[PBE] MoNbTe4 [P-6m2]: calculated band gap = 0.0 eV
[PBE0] SnSi₂O₆ [#5], under 9 GPa pressure: calculated band gap = 5.9 eV
[HSE03] CoAgP4 [P21/c]: calculated band gap = 0.0 eV
[PW91] Zn₈S₇Te [#156], ε_[112̄0] = +2.4%, uniaxial: calculated band gap = 0.3 eV
[PBEsol] Sc4Ga3BN8 [Pm]: calculated band gap = 2.0 eV
[PBE0@PBE] Rb₂TaNbO₆ (rubidium tantalum niobium oxide) [#6], lattice fixed to that of K₂TaNbO₆: calculated band gap = 4.4 eV
[HSE06@PBE] Cs₆OCl₄ [#167], -1% isotropic strain within the (0001) plane: calculated band gap = 3.4 eV
[HSE06] hexagonal tungsten disilicide: calculated band gap = 0.4 eV; vs measured: WSi2 (hexagonal, P6222): band gap 0.4 eV (film, thermal gap from intrinsic region above 800 K, metastable phase, sheet resistivity vs temperature)
[PBEsol] TiBiFe₂O₆ (titanium bismuth iron oxide) [#146], -3% isotropic strain within the (112̄0) plane: calculated band gap = 0.0 eV
[SCAN] NaAlAsI [#69], +1% isotropic strain within the (010) plane: calculated band gap = 1.6 eV
[HSE06] Ba2ZrTiO6 [P4/mmm], +4.5% uniaxial strain along [001]: calculated band gap = 3.4 eV; vs measured: unstrained Ba2ZrTiO6 (alloy, Pm-3m): band gap 3.3 eV (diffuse reflectance)
[PBE] LaYTa₂O₈ (lanthanum yttrium tantalum oxide) [#3], +2.4% isotropic strain within the (001) plane: calculated band gap = 4.0 eV